## BN (Fmm2, no. 42), ultrathin sheet, 3 monolayers
DFT-LDA results
ionization energy: 6.0 eV

## CaCl2 (Fm-3m), (110) surface, 11.7 Å film
r2SCAN+D3(BJ) results
ionization energy: 6.5 eV

## SnSiO4 (Cmmm), (010) surface, 9.7 Å film
DFT (PBE) results
ionization energy: 6.9 eV

## SnGeCr2Te6, sheet
DFT (PBE) results
remark: doubtful
ionization energy: 5.0 eV

## ordered Ge0.5Si0.5O2 (P21/c, no. 14), (001) face, slab thickness = 9.4 Å
PW91 results
ionization energy: 7.1 eV

## ScGaN2 (P3m1), (11-20) surface, 8.5 Å film
DFT (PBE) results
ionization energy: 4.3 eV

## rhombohedral Bi2Te3 (R-3m, no. 166), ultrathin sheet, 2 monolayers
r2SCAN+rVV10 results
ionization energy: 5.3 eV
experiment: Bi2Te3 (R-3m): ionisation energy = 5.3 eV (photoemission threshold)

## ordered Hf0.5Zr0.5O2 (Pmmn, no. 59), (010) face, slab thickness = 5.4 Å
DFT (PBE) results
ionization energy: 4.9 eV

## α-GeSe, ultrathin sheet, 1-layer slab
DFT-LDA results
ionization energy: 4.8 eV
experiment: GeSe (orthorhombic (GeS-type, Pnma)): ionisation energy = 5.47 eV (photoemission)

## ordered W0.5Mo0.5S1.5Se0.5 (Pm, no. 6), ultrathin sheet, 1-layer slab
HSE06@PBE results
remark: doubtful
ionization energy: 6.0 eV

## Ga6Te2SSe3, sheet
DFT-LDA results
remark: doubtful
ionization energy: 5.8 eV

## YAl2N3 (Cmc21), (110) surface, 10.0 Å film
rev-vdW-DF2 results
ionization energy: 4.0 eV